Simulation summary

trigonal ZrMo2Se8 (space group P-3m1) was studied in HSEsol, where its calculated smallest direct gap equals 0.680 eV.

cubic Pt7Pb (space group Fm-3m) (+1% (110) biaxial strain) was studied in DFT-r2SCAN (remark: doubtful: the average over energy may be far from the value at the Fermi level itself, and can even change the other way), where its density of states within about 0.2 eV of the Fermi level equals 1.113 states/eV per atom.

monoclinic ordered CuIn0.5Al0.5O2 (space group P2/m) was studied in DFT (LDA), where its electron effective mass equals 0.56 m_e.

Within SevenNet-l3i5 (machine-learned potential), hexagonal ordered BaZnGe0.5Sn0.5 (space group P-6m2) (+3% strain applied along the [0001] axis) is found to have a volume of 31.0 Å³/atom.

orthorhombic ordered Sn0.5Si0.5Pb3 (space group Amm2) was studied in DFT-r2SCAN (remark: without LO-TO splitting), where its highest zone-center phonon equals 196 cm-1.

Within mTASK, trigonal Y2S2Te (space group P-3m1) is found to have an electron effective mass of 0.55 m_e.

monoclinic C20H8N2S4 (space group P21) (external pressure of 1.5 GPa) was studied in PET-OMAD-S+D3(BJ) (machine-learned potential) (remark: without LO-TO splitting), where its highest zone-center phonon equals 3154 cm-1.

NdNiAl2 (space group Cmcm) was studied in DFT-PBEsol (remark: doubtful: the run may have ended in a false, metastable or unconverged electronic or spin state), where its magnetic moment equals 0.91 μB/atom.

Within DFT (LDA), β-O is found to have a volume of 15.5 Å³/atom.

tetragonal ordered Ba0.5Sr0.5HfO3 (space group I-42m) was studied in SevenNet-l3i5 (machine-learned potential) (remark: without LO-TO splitting), where its highest zone-center phonon equals 790 cm-1.

As measured, TaN (P6/mmm) at ambient pressure has a volume of 11.28 Å³/atom (diffraction). Within PET-OMat-S (machine-learned potential), delta-TaN (space group Fm-3m) (external pressure of 2.5 GPa) is found to have a volume of 10.7 Å³/atom.

Within PET-MAD-S 1.6 (machine-learned potential), rhombohedral ordered Sc2In0.5Ga0.5C (space group R-3m) is found to have a lowest optical phonon at the zone centre (negative if imaginary) of 51.50 cm⁻¹.

Within HSE06+D3, monoclinic SnS2 (space group P21/c) (-3% (100) biaxial strain) is found to have a volume of 28.1 Å³/atom.

TiCo4Pt (space group F-43m) (-0.5% biaxial strain in the (111) plane) was studied in r2SCAN+rVV10 (remark: doubtful), where its magnetic moment equals 1.07 μB/atom.

Nb2Co (space group P-3m1) (-3% biaxial strain in the (0001) plane, other dimensions held) was studied in DFT-r2SCAN, where its density of states within about 0.2 eV of the Fermi level equals 0.726 states/eV per atom, its spin polarisation near the Fermi level equals 33.73 % and its largest spin moment on one atom equals 1.358 μB.

When CuFeSb (P4/nmm) is measured, the ordered moment is 1.5 μB (for Fe, neutron powder diffraction). Within rVV10, CuFeSb (space group P4/nmm) is found to have an elastic constant C13 of 62.88 GPa, an elastic constant C33 of 163.1 GPa, an elastic constant C44 of 43.76 GPa, a largest spin moment on one atom of 2.407 μB, a magnetocrystalline anisotropy (positive for an easy axis) of -0.164 meV/atom and a magnetocrystalline anisotropy per volume (positive for an easy axis) of -1.591 MJ/m³.

Within PET-OMat-S (machine-learned potential), Ba2FeTaO6 (space group P4/mmm) (P4/mmm order with 67% unlike pairs) (remark: not the ground state) is found to have a shear modulus (Hill average) of 84.74 GPa, a Young's modulus (Hill average) of 212.1 GPa, an elastic constant C11 of 254.1 GPa, an elastic constant C12 of 59.13 GPa, an elastic constant C13 of 94.36 GPa and an elastic constant C33 of 284.6 GPa.

Within HSE06+D3(BJ), triclinic C12H12N2Te2 (space group P-1) (-1.2% strain applied along the [001] axis) is found to have a calculated smallest direct gap of 2.152 eV and a hole mass (harmonic mean over directions) of 1.271 m_e.

Within DFT-r2SCAN, tetragonal CsRbRhCl4Br2 (space group I-4m2) is found to have a density of states within about 0.2 eV of the Fermi level of 0.665 states/eV per atom, a spin polarisation near the Fermi level of -94.36 % and a largest spin moment on one atom of 0.561 μB.

Within AM05, cubic MgLa3O (space group Pm-3m) is found to have a density of states within about 0.2 eV of the Fermi level of 0.780 states/eV per atom.

orthorhombic TiHf2TaSi4 (space group Pmmm) (-1.5% strain applied along the [100] axis) was studied in DFT-PBEsol, where its volume equals 15.8 Å³/atom.

orthorhombic ordered ZnS0.5Se0.5 (space group Cmc21) was studied in PET-OMat-S (machine-learned potential), where its energy relative to the Pm order equals 2.257 meV/atom.

hexagonal ordered InSe0.5S0.5 (space group P-6m2) (+1% (0001) biaxial strain) was studied in DFT (LDA), where its energy relative to the unstrained cell equals 1.113 meV/atom and its mean in-plane stress, positive in tension equals 0.891 GPa.

C6H10O6 (space group C2) (at 4 GPa) was studied in HSE06+D3, where its electron effective mass equals 5.76 m_e.